DFT-r2SCAN predicts that Hf3Ge2 (P4/mbm) has a D(E) averaged from about 0.2 eV below to about 0.2 eV above E_F of 0.609 states/eV per atom.

DFT-HSE06 gives MgHf3N (Cmcm) a D(E) averaged from about 0.2 eV below to about 0.2 eV above E_F of 0.432 states/eV per atom.

MACE-MPA-0 (machine-learned potential) predicts that MoFe3Ir12 (P4/mmm) (remark: not the ground state) has a Hill shear modulus of 198.4 GPa, a Young's modulus E in the Hill approximation of 492.5 GPa, a C11 of 528.1 GPa, a C12 of 212.1 GPa, a C13 of 213.5 GPa and a C33 of 517.3 GPa.

TPSS predicts that LaYbH2O4 (Pm) (remark: 4f levels left out) has a calculated energy gap of 4.0 eV.

DFT-HSE06 gives RuNi2Cu (P-6m2) a calculated energy gap of 0.0 eV.

Hartree-Fock gives neutral antisite sulfur on the tellurium sublattice (site 1 of 2) in Zn3STe2 (P6_3mc) (supercell of 36 atoms) a calculated widest band gap in the vicinity of the Fermi level of 7.213 eV and a calculated energy separation between the highest filled and lowest empty states of 7.213 eV.

DFT-r2SCAN predicts that TaIrSi (Pnma) has a length of lattice vector a of 6.400 Å, a unit cell dimension b of 3.780 Å and a cell length c of 7.276 Å. Experiment gives it a = 6.381, b = 3.787, c = 7.268 Å (diffraction, on the paper's own axes).

MACE-MPA-0 (machine-learned potential) predicts that TaNbCN (P3m1) has a Hill shear modulus of 107.2 GPa, a Young's modulus E in the Hill approximation of 286.1 GPa, a C11 of 481.1 GPa, a C12 of 205.7 GPa, a C13 of 162.1 GPa and a C33 of 571.7 GPa.

MACE-MPA-0 (machine-learned potential) gives GeCr2VSe4S2 (P1) an E_f of -0.5 eV atom⁻¹.

DFT-PBEsol predicts that Mg3La3AuIn2 (P31m) has a D(E) averaged from about 0.4 eV below to about 0.4 eV above E_F of 0.837 states/eV per atom.

N12 predicts that MgHgTe2 (I-42d) (remark: without LO-TO splitting) has an ω_max(Γ) of 250 cm⁻¹.

r2SCAN+SOC gives phosphorus incorporated on the selenium sublattice (next to 6 Pb) in Pb4SnS3Se2 (Cm) (on 1 of 6 sublattice sites) (remark: doubtful: it includes the strain energy of another functional's geometry) an energy of substitution of 1.7 eV.

BEEF-vdW gives a (001) slab of Sc2NO (C2/c) (t_film = 11.1 Å) a calculated energy gap of 0.0 eV.

DFT-HSE06 gives a neutral native zinc interstitial in Hg5ZnSeTe5 (P1) (supercell of 36 atoms) a calculated energy separation between the highest filled and lowest empty states of 0.000 eV.

MACE-MPA-0 (machine-learned potential) gives WCo2Ni (P4/mmm) a volume per atom of 12 Å³ per atom.

r2SCAN+rVV10 predicts that N substituting for O in BaB2GeO6 (R-3) (1 in 24) has an energy of substitution of 4.8 eV.